First-principles data

Compound  Symmetry  Case  Theory  Remark  Result  measured
CaSe₂  I4/mcm  -  PBEsol0  -  calculated smallest direct gap 3.200 eV  -
ZnCaSrN₂  I4mm  -  rev-vdW-DF2  -  volume 17.8 Å³ per atom  -
AlGa₂InAs₂P₂  P2  -  PET-OMat-S (machine-learned potential)  -  volume 23.6 Å³ per atom  -
Zn2STe  P3m1  +3% uniaxial strain along [0001]  DFT-HSE06  -  calculated smallest direct gap 1.077 eV  -
Sc₃LuS₄F₄  I4mm  +0.75% (110) biaxial strain  r2SCAN+SOC  -  energy relative to the unstrained cell 0.952 meV/atom; mean in-plane stress, positive in tension 1.415 GPa  -
post-perovskite MgGeO3  Cmcm  +2.25% uniaxial strain along [010]  PET-OMat-S (machine-learned potential)  -  volume 9.7 Å³ per atom  unstrained MgGeO3 (C2/c): volume = 10.88 Å³/atom (293 K, diffraction)
L12 Pt₃V  -  -2% uniaxial strain parallel to [111]  PET-OMat-S (machine-learned potential)  without LO-TO splitting  top optical phonon 191 cm⁻¹  -
BaAuGa3  I4mm  -  DFT-r2SCAN  -  resistivity from phonons at 300 K (in the basal plane) 19.40 μΩ cm; resistivity from phonons at 300 K (along c) 33.47 μΩ cm; electron-phonon coupling constant λ 0.559; electrons' mean free path at 300 K 6.856 nm  -
Al₂GaInN₄  Pmm2  -  DFT-r2SCAN  -  lowest optical phonon at the zone centre (negative if imaginary) 123.6 cm⁻¹; mean electronic relative permittivity 5.214; long-wavelength refractive index (mean over directions) 2.284  -
CaY2Pt2Au  I4mm  -  DFT (LDA)  -  volume 20.6 Å³ per atom  -
AgSr₂Si  Amm2  -  DFT-PBEsol  -  lowest optical phonon at the zone centre (negative if imaginary) 70.62 cm⁻¹; electron-phonon coupling constant λ 0.292; electrons' mean free path at 300 K 6.209 nm  -
Fe₂SrO₆  P3̄1m  in the SrRu₂O₆ lattice  TPSS  -  largest spin moment on one atom 2.362 μB  -
pyrochlore-type Sc₂Si₂O₇  -  P = 2 GPa  DD-r2SCANH  -  calculated smallest direct gap 6.869 eV  -
PtTe₅  P1̄  -  DFT-HSE06  -  calculated band gap 0.00 eV  -
SnGeO₄  I4̄m2  +1% (001) biaxial strain  DFT-r2SCAN  without LO-TO splitting  top optical phonon 792 cm⁻¹  -
V₂ZrTiSi₂  I4mm  -  MACE-MPA-0 (machine-learned potential)  -  bulk modulus 138 GPa  -
Hg4CdS5  I-4m2  -  PET-OMAD-S (machine-learned potential)  -  elastic constant C44 23.29 GPa; Poisson's ratio (Hill average) 0.386; longitudinal speed of sound in a polycrystal 3.327 km/s; transverse speed of sound in a polycrystal 1.434 km/s; elastic Debye temperature 164.5 K  -
BaBO₃  P1  P = 3 GPa  evGW0@r2SCAN  -  calculated smallest direct gap 6.585 eV  -
antiperovskite SnCa₃O  -  +0.75% (110) biaxial strain  DFT-HSE06  -  calculated band gap 0.38 eV  -
Sr₂TeH₂  I4/mmm  -  PET-MAD-S 1.6 (machine-learned potential)  -  bulk modulus 37 GPa  -
Zr₂BS MAX phase  -  -  DFT-HSE06  doubtful: it includes the strain energy of another functional's geometry  energy of formation -1.38 eV per atom  -
SnAu  P2₁/m  -  DFT (LDA)  -  density of states within about 0.2 eV of the Fermi level 0.432 states/eV per atom; mean Fermi velocity 9.906 10⁵ m/s  -
AgLu₄LaS₈  R3m  -  LC-ωPBE  -  volume 25.4 Å³ per atom  -
AlGa₂NP₂  Imm2  -1% (001) biaxial strain  DFT (LDA)  -  volume 16.1 Å³ per atom  -